Calculated properties

L12 Ni₃Mn (+1.6% (001) biaxial strain, out-of-plane dimension fixed) was studied in MEAM (force field) (remark: without LO-TO splitting), where its ω_max(Γ) equals 300 cm-1. Within PET-OMat-S (machine-learned potential), MnCaF₆ in R-3m, No. 166 (at the lattice parameters of SrMnF₆) (remark: without LO-TO splitting) is found to have an ω_max(Γ) of 559 cm-1. MnCo2Sn4 in R-3m was studied in MACE-MPA-0 (machine-learned potential) (remark: without LO-TO splitting), where its ω_max(Γ) equals 189 cm-1. AlGaNP in P3m1, No. 156 (external pressure of 4.5 GPa) was studied in r2SCAN (remark: without LO-TO splitting), where its ω_max(Γ) equals 702 cm-1. C11b Cr2Al in I4/mmm (-1.6% biaxial strain in the (110) plane) was studied in r2SCAN (remark: without LO-TO splitting), where its ω_max(Γ) equals 412 cm-1. Within r²SCAN+D3(BJ)-ATM, calcium pyrotantalate (Ca₂Ta₂O₇) in Fd-3m, No. 227 (remark: without LO-TO splitting) is found to have an ω_max(Γ) of 916 cm-1. AuCs₅O₂Te in P4/mmm, No. 123 was studied in r2SCAN (remark: without LO-TO splitting), where its ω_max(Γ) equals 570 cm-1. Within PBEsol, WHf₂C₃ in P-3m1, No. 164 (remark: without LO-TO splitting) is found to have an ω_max(Γ) of 646 cm-1. Within r2SCAN, ordered K₂Te₀.₅Se₀.₅ in P4/mmm, No. 123 (remark: without LO-TO splitting) is found to have an ω_max(Γ) of 146 cm-1. AgKF₆ in R-3m, No. 166 was studied in PET-MAD-S 1.6+D3(BJ) (machine-learned potential) (remark: without LO-TO splitting), where its ω_max(Γ) equals 609 cm-1. V₂TaSiC₄ in P3m1, No. 156 (biaxially strained by +2% in the (10-10) plane) was studied in PET-OMat-S (machine-learned potential) (remark: without LO-TO splitting), where its ω_max(Γ) equals 705 cm-1. ordered Ge₀.₂₅Si₀.₇₅ in R3m, No. 160 was studied in PBEsol (remark: without LO-TO splitting), where its ω_max(Γ) equals 491 cm-1. As measured, Ge0.25Si0.75 (diamond-type random alloy, Fd-3m) has a highest zone-centre phonon of 502 cm⁻¹ (film, 300 K, Raman scattering).